DFT results

Hf3 N4 Zr1 (C2/c) | LDA | calculated band gap: 0.00 eV
Ga4 N3 P1 (P-43m) | SCAN (remark: doubtful: the gap is so narrow that the bands may be crossed or inverted) | calculated band gap: 0.14 eV
disodium metasilicate (Cmc2_1) | r2SCAN0 | calculated band gap: 6.86 eV
CdI2-type cobalt dibromide, non-spin-polarized | LDA+U | calculated band gap: 0.00 eV; vs expt.: CoBr2 (P-3m1): band gap 3.0 eV (film, 1 layer, scanning tunnelling spectroscopy)
CrGaS2Cl2 (Pmm2) | rev-vdW-DF2 | calculated band gap: 0.23 eV
As2 Ti1 W1 (Imm2) | optB88-vdW | calculated band gap: 0.00 eV
Hf1 O5 W1 (I4mm), at p = 5 GPa | GLLB-SC | calculated band gap: 3.57 eV
Al3 In1 O6 (R3), at the lattice parameters of GaAl3O6 | vdW-DF | calculated band gap: 3.81 eV